Crystal, Symmetry, Functional, Remark, Volume per atom [Å^3/atom], experiment
SrFe2As2 (Sr-122), I4/mmm, LAK, -, 21, volume = 19.04 Å³/atom (diffraction)
beta-Ga2O3, C2/m, PBE, -, 11, "volume = 10.44 Å³/atom (273 K, diffraction)"
Ba9SrTi10O30, P4, HSE06+D3, -, 12, -
Pb2NbO2(SeO3)2Cl, P21, revPBE+D3, D3 may have made this false, 17, "volume = 16.40 Å³/atom (293 K, diffraction)"
beta-beryllium iodide, -, r²SCAN+D3, -, 33, volume = 33.01 Å³/atom (diffraction)
sphene (calcium titanium silicate), C2/c, "r²SCAN, at 300 K with vibrations", -, 12, volume = 12.44 Å³/atom (diffraction)
MoPt2-type VPt2, Immm, PBE0, -, 15, volume = 14.39 Å³/atom (diffraction)
C15 ZrCr2, Fd-3m, optB88-vdW, -, 15, volume = 15.65 Å³/atom (diffraction)
brucite Mg(OH)2, P-3m1, r²SCAN, -, 8, volume = 8.20 Å³/atom (diffraction)
defect chalcopyrite mercury thiogallate, -, PBEsol, -, 22, volume = 22.21 Å³/atom (diffraction)
α-copper(I) thiocyanate, -, HSEsol, -, 16, volume = 16.53 Å³/atom (diffraction)
alpha-sodium antimony disulfide, -, RPBE, -, 27, NaSbS2 (P-1): volume = 23.95 Å³/atom (diffraction)
pyrochlore Sn2Ta2O7, -, r²SCANh, -, 14, volume = 13.04 Å³/atom (diffraction)
wurtzite InN, P63mc, RPBE, -, 16, volume = 15.39 Å³/atom (diffraction)
livingstonite HgSb4S8, -, PBE0, -, 26, volume = 24.23 Å³/atom (diffraction)
chalcopyrite copper aluminum ditelluride, -, optB88-vdW, -, 28, -
KSb5S8, Pc, revPBE+D3, -, 24, -
Na2Be4(B2O5)(BO3)2, P1, HSE06, -, 10, -
Tl3VS4 (thallium vanadium sulfide), I-43m, OFR2, -, 26, volume = 26.41 Å³/atom (diffraction)
inverse spinel cobalt gallate, Imma, PBE0, -, 10, -
Na2SiO3 (sodium metasilicate), Cmc21, "PET-OMATPES (a learned potential that was trained on r²SCAN), at its own relaxed structure and not DFT's", -, 13, volume = 12.58 Å³/atom (diffraction)
CsSnI3, Pnma, optB86b-vdW, it relaxed far from the starting structure, 45, "volume = 43.59 Å³/atom (300 K, diffraction)"
Zn2MoO4(SeO3), P21, r²SCAN+rVV10, -, 14, "volume = 13.87 Å³/atom (293 K, diffraction)"
CsTi3Bi5, P6/mmm, HSEsol, -, 30, -